A neutral N-site vacancy (V_N) (site 5 of 7) in Sc4Al3N7 [Cm] (42-atom cell, from the pure elements) was studied in PET-OMat-S (machine-learned potential), where its energy of formation equals 3.79 eV.
Within DFT (r2SCAN), InGa2P3 [P-4m2] is found to have a cell parameter a of 3.951 Å and a cell parameter along the c axis of 16.91 Å.
CaCu2AlS4 [I-42m] was studied in AM05, where its D(E) averaged from about 0.4 eV below to about 0.4 eV above EF equals 0.366 states/eV per atom.
AgBSe2 [P-1] was studied in PBEsol+D3(BJ), where its theoretical Eg^dir equals 0.968 eV.
Ge at the Al position (Ge_Al) in MoSi2-type Cr2Al (1 in 9) was studied in vdW-DF3-opt2, where its substitution energy equals 0.18 eV.
Within SCAN, Ag2HgSiS4 [I-42m] (remark: doubtful: it includes the strain energy of another functional's geometry) is found to have a ΔEf of -0.42 eV/atom.
A (1 0 0)-oriented surface of CaAuAl [P4/nmm] (19.3 Å film) was studied in DFT (r2SCAN), where its D(E) averaged from about 0.2 eV below to about 0.2 eV above EF equals 0.474 states/eV per atom.
CuCo2Te4 [I41/amd] was studied in DFT (r2SCAN), where its D(E) averaged from about 0.4 eV below to about 0.4 eV above EF equals 0.343 states/eV per atom.
Vanadium at the Pd position in cubic palladium diselenide (1 in 8) was studied in hybrid DFT (HSE06), where its D(E) averaged from about 0.4 eV below to about 0.4 eV above EF equals 0.476 states/eV per atom.
Within r2SCAN0, P at the O position (P_O) (site 1 of 4) in Mg7ZnO8 [Pmmm] (1 in 16) (remark: doubtful: a hybrid seldom loses a moment, so this one has probably kept a false state from its start) is found to have a theoretical width of the largest electronic gap close to EF of 3.341 eV, a theoretical electronic gap between occupied and empty levels of 0.000 eV, a net spin magnetisation per cell of 0.000 μB and a largest atomic spin magnetic moment of 0.000 μB.
A (11-20)-oriented surface of Al2PAs [R-3m] (7.2 Å film) was studied in DFT (r2SCAN), where its mean nearest-neighbour distance equals 2.360 Å, its vertical distance between the film's topmost and bottommost nuclei equals 6.864 Å and its shortest interatomic distance equals 2.282 Å.
Experiment gives MgGeO3 (Pbca) an optical gap of 5.68 eV (polycrystal, 295 K, diffuse reflectance). Within hybrid DFT (HSE06), ilmenite-type magnesium metagermanate [R-3] is found to have a theoretical width of the largest electronic gap close to EF of 6.006 eV and a theoretical electronic gap between occupied and empty levels of 6.006 eV.